Computed values

| Formula | Symmetry | Method | Result | measured |
|---|---|---|---|---|
| Al2Co | I4/mmm, no. 139 | SevenNet-0 (machine-learned potential) | shear modulus (Hill average) 42.85 GPa; Young's modulus (Hill average) 113.3 GPa; highest zone-centre vibration of the computed cell 404.8 cm⁻¹; Poisson's ratio (Hill average) 0.323; longitudinal speed of sound in a polycrystal 6.216 km/s; transverse speed of sound in a polycrystal 3.180 km/s | - |
| Br4K2Pd | P4/mmm, no. 123 | AM05 | calculated smallest direct gap 1.214 eV | optical gap = 1.82 eV (single crystal, 8 K, optical absorption) |
| CaO6Ru2Sr | I-42m, no. 121 | r2SCAN | density of states within about 0.2 eV of the Fermi level 0.293 states/eV per atom; spin polarisation near the Fermi level -92.86 %; largest spin moment on one atom 1.457 μB | - |
| CoIrRuTa | Pmmm, no. 47 | LDA | formation energy -0.41 eV/atom | - |